PBE0 run on monoclinic ScAgBr4 in P2/m, #10, -2.4% uniaxial strain along [001] finished: calculated bandgap energy = 3.35 eV
DFT-LDA run on Sn3SO6, 2D sheet, on the lattice of Pb3SO6 finished: ionization potential = 5.91 eV
DFT-LDA run on tetragonal ordered TiGa0.5Al0.5 in P4/mmm, #123, +1.5% biaxial strain in the (001) plane (remark: without LO-TO splitting) finished: top zone-centre optical mode = 312 1/cm
DFT (PBE) run on tetragonal Sc2FeIr5B2 in P4/mbm, #127 finished: length of lattice vector a = 9.369 Å, lattice parameter c = 3.076 Å [measured: a = 9.373 Å (X-ray diffraction)]
DFT (PBEsol) run on orthorhombic BaSnHf2O6 in Pmm2, #25 finished: calculated minimum direct band gap = 3.168 eV
PBEsol+U run on tetragonal KLaSn2O6 in P4/mmm, #123 finished: CBM effective mass = 0.21 mₑ
DFT (PBE) run on 1T-platinum ditelluride, -1.5% biaxial strain in the (10-10) plane, other dimensions held (remark: without LO-TO splitting) finished: top zone-centre optical mode = 168 1/cm
WC run on tetragonal TiSiO4 (titanium orthosilicate) in P-421m, #113 finished: CBM effective mass = 2.07 mₑ
rev-vdW-DF2 run on SnSiNSb in P3m1, at 6 GPa finished: density of states within about 0.2 eV of the Fermi energy = 0.211 states/eV per atom, average band velocity magnitude at E_F = 5.455 10⁵ m/s
DFT (PBE) run on monoclinic DyHoFeSn2 in C2/m, #12 finished: formation enthalpy = -0.48 eV atom⁻¹
DFT (PBEsol) run on cubic strontium zirconium trioxide in Pm-3m, #221 finished: atomic volume = 14.2 A^3/atom [measured: SrZrO3 (Pnma): volume = 13.79 Å³/atom (diffraction)]
DFT (PBE) run on NaCl-type mercury(II) telluride finished: compression modulus = 47 GPa [measured: HgTe (F-43m): bulk modulus = 47.59 GPa]
revPBE run on matlockite (PbFCl) finished: CBM effective mass = 0.43 mₑ
rev-vdW-DF2 run on hexagonal MoRh9 in P-6m2, #187 finished: density of states within about 0.2 eV of the Fermi energy = 1.433 states/eV per atom
DFT (PBEsol) run on PdCrO2 in C2/m finished: density of states within about 0.4 eV of the Fermi energy = 0.336 states/eV per atom, largest local magnetic moment (spin contribution) = 2.143 Bohr magnetons [measured: PdCrO2 (R-3m): ordered moment = 2.2 μB (for Cr, at 2 K, by neutron diffraction, on a single crystal)]
PET-OMat-S (machine-learned potential) run on AgCu2N in P4/mmm finished: elastic modulus C44 = 11.64 GPa, Poisson's ratio (Voigt–Reuss–Hill average) = 0.353